- LaAsO4 [I41/amd], -2% biaxial strain in the (001) plane: HSE06 (remark: doubtful: two programs disagree under PBEsol) energy difference ΔE with respect to the unstrained lattice 7.549 meV per atom
- YbPt [Pm-3m]: PET-OMat-S (machine-learned potential) atomic volume 20 Å³ per atom; vs lab value: YbPt (Pnma): volume = 20.63 Å³/atom (diffraction)
- ordered Si₀.₅Sn₀.₅ [I4̄m2]: r2SCAN lattice parameter a 5.318 angstrom, unit cell dimension c 3.049 angstrom, density 5.654 g/cc, mean NN distance 2.766 angstrom
- Cs₂Au₂HfSe₄ [C222], on the lattice of Cs2Ag2HfSe4: r2SCAN hole effective mass (harmonic mean over directions) 0.636 m_e, shear modulus (VRH average) 13.32 GPa, Young's modulus (Voigt–Reuss–Hill average) 33.38 GPa, polycrystalline Poisson's ratio ν (Hill average) 0.253, polycrystalline longitudinal sound velocity 2.469 km s⁻¹
- TiGe [P2₁3]: PBEsol electronic DOS in a window of about ±0.2 eV centered on the Fermi energy 0.974 states/eV per atom
- CuBiSb [I4mm]: r2SCAN+D3(BJ) atomic volume 24 Å³ per atom
- H₈TiN₂F₆ [P3̄m1], at 1 GPa: rev-vdW-DF2 onset of the high-absorption region (α ≥ 10/μm) 4.957 eV, reflectance at 589 nm 6.391 %, refractive index at 589 nm 1.677, imaginary refractive index (589 nm) 0.000, refractive index at 193 nm 1.299, imaginary refractive index (193 nm) 0.402
- NaLiSnF₆ [P312]: RPA@r2SCAN formation energy from the elements -2.9 eV per atom
- Na2UO4 [Pbam], +1.5% shear strain between [010] and [100]: DD-r2SCANH+SOC calculated smallest valence-to-conduction band gap at the same k-point 4.865 eV
- CsTaCl6 [F-43m]: HSE06 bulk modulus B 4 GPa
- ZnAlNO [Pmc2₁]: LAK electron band mass 0.29 m_e
- NbW₃S₃Se₅ [P3m1], at 1 GPa: r2SCAN+D3(BJ) relative volume variation -1.995 %
- Ag₂HgSiS₃Te [Cm], +2% biaxial strain in the (010) plane: HSE06 lattice parameter a 8.410 angstrom, b-axis lattice constant 7.875 angstrom, unit cell dimension c 7.291 angstrom, density 5.528 g/cc, mean NN distance 2.362 angstrom, minimum first-shell distance around Si 2.136 angstrom
- W₂ReSSe₅ [Cm]: mBEEF electronic DOS in a window of about ±0.2 eV centered on the Fermi energy 0.446 states/eV per atom
- LaMnAl₆ [P4/mmm], no spin: MS-B86bl calculated energy gap 0.0 eV
- Zr₄B₃C [Pm3̄m]: r2SCAN-L formation energy from the elements -0.6 eV per atom
- Ba₂LuRuO₆ [Fm3̄m]: B3LYP maximum site-projected spin moment 2.080 μB; vs lab value: ordered moment = 2.43 μB (for Ru, with the magnetic form factor of Zr⁺, at 5 K, by neutron diffraction, on a powder)
- Zr₃Ga₄ [Immm]: PET-OMat-S (machine-learned potential) bulk modulus B 105 GPa
- Ag2GaBiGeO6 [C2]: PBEsol atomic volume 15 Å³ per atom
- Cs₂Ba₂AsSb [P4mm]: r2SCAN formation energy from the elements -1.0 eV per atom
- CaRhFeP₂ [I4̄m2]: PBEsol+DMFT max. long-lived d moment (PM state) 0.414 μB, largest instantaneous d-electron local moment 1.740 μB, effective mass enhancement 1.351
- Ti₃Pd₅ [P4/mmm], +2.4% uniaxial strain along [100]: HSE03 electronic DOS in a window of about ±0.2 eV centered on the Fermi energy 0.521 states/eV per atom, energy difference ΔE with respect to the unstrained lattice 1.329 meV per atom, σ_uniaxial (tensile > 0) 1.149 GPa
- Pb₂Zn₃HgTe₆ [C2/m]: PET-OMAD-S (machine-learned potential) (remark: without LO-TO splitting) maximum zone-center phonon frequency (no LO-TO splitting) 130 cm^-1
- Al2B6N5P3 [P3m1]: HSE06 (remark: doubtful: it includes the strain energy of another functional's geometry) formation energy from the elements -0.6 eV per atom